Computed values

Formula; Space group; Case; observed; Method; Remark; Result
Fe4CoPd2Ni; I4/mmm; -; -; r2SCAN meta-GGA; -; "electronic DOS in a window of about ±0.2 eV centered on the Fermi energy 0.834 states/eV per atom; spin polarisation of the electronic states near the Fermi level -68.87 %; Hill-averaged shear modulus GH 56.96 GPa; polycrystalline Young's modulus (Hill) 154.0 GPa; elastic stiffness c11 238.3 GPa; elastic stiffness c12 108.2 GPa"
Nb2MnFeIr2Al2; P-4m2; +0.75% biaxial strain in the (001) plane; -; r2SCAN meta-GGA; -; "electronic DOS in a window of about ±0.2 eV centered on the Fermi energy 0.742 states/eV per atom; spin polarisation of the electronic states near the Fermi level 12.33 %; highest spin moment of any atom 3.631 μ_B; strain-induced change in total energy 0.240 meV/atom; average in-plane normal stress (+ tensile, − compressive) -0.619 GPa"
CoI2 (cobalt iodide); -; freestanding sheet; -; DFT-LDA; -; net magnetic moment μ 0.3 μ_B/atom
tetragonal Pb4CdS5; I4, tetragonal; -; -; DFT (PBEsol); -; "elastic stiffness c13 19.67 GPa; elastic stiffness c33 112.1 GPa; elastic stiffness c44 17.12 GPa; Voigt-Reuss-Hill Poisson ratio ν_VRH 0.296; polycrystalline longitudinal sound velocity 3.537 km/s; polycrystalline transverse sound velocity 1.902 km/s"
tetragonal Nb5Mn; P4/mmm, tetragonal; -; -; PET-OMat-S (machine-learned potential); -; "Hill-averaged shear modulus GH 31.56 GPa; polycrystalline Young's modulus (Hill) 89.56 GPa; elastic stiffness c11 274.7 GPa; elastic stiffness c12 147.7 GPa; elastic stiffness c13 138.8 GPa; elastic stiffness c33 262.7 GPa"
orthorhombic TaWIr3Co3; Amm2, orthorhombic; -; -; r2SCAN meta-GGA; -; largest W–ligand distance in the first coordination shell 2.762 Å
cubic Mn4FeRu3Ni4Ga4; P-43m, cubic; -0.75% uniaxial strain along [111]; -; DFT (PBEsol); -; average volume per atom 12 Å3/atom
Mn2Sn; P-62m; -; Mn2Sn (P63/mmc): volume 15.48 Å³/atom (diffraction); MACE-MPA-0 (machine-learned potential); -; average volume per atom 17 Å3/atom
CrIr3; Pm-3m; -; -; BEEF-vdW; -; E_f -0.2 eV atom⁻¹
tetragonal Mg4S2SeTe; P4/mmm, tetragonal; -; -; vdW-DF-cx; -; computed lowest direct band-gap energy E_dir 1.772 eV
monoclinic Fe3Co6Ni2Pd4; Cm, monoclinic; Cm order with 33% unlike pairs; -; EAM (force field); -; E − E(Cm order, 67% unlike pairs) 7.658 meV/atom
IrPt4Al5; P4/mmm; on the lattice of IrCo4Al5; -; HSE06 hybrid DFT; -; computed band-gap energy 0.0 eV
A15 V3Sn; Pm-3n; -0.5% biaxial strain in the (111) plane; -; HSE06 hybrid DFT; -; "electronic DOS in a window of about ±0.2 eV centered on the Fermi energy 0.807 states/eV per atom; strain-induced change in total energy -0.106 meV/atom; average in-plane normal stress (+ tensile, − compressive) -0.048 GPa"
Cs2NaScCl6 double perovskite; Fm-3m; +1% biaxial strain in the (001) plane; -; rSCAN; doubtful; direction-averaged hole mass mh (harmonic mean) 1.771 m_e
monoclinic Sn2Ge3C; Cm, monoclinic; -; -; SevenNet-0 (machine-learned potential); doubtful: it relaxed to a cell whose proportions differ from the given one's by over 8%; lowest ω_opt(Γ) (< 0 if imaginary) 49.97 cm^-1
monoclinic TiNi3; P21/m, monoclinic; -; -; r2SCAN meta-GGA; -; electronic DOS in a window of about ±0.4 eV centered on the Fermi energy 0.846 states/eV per atom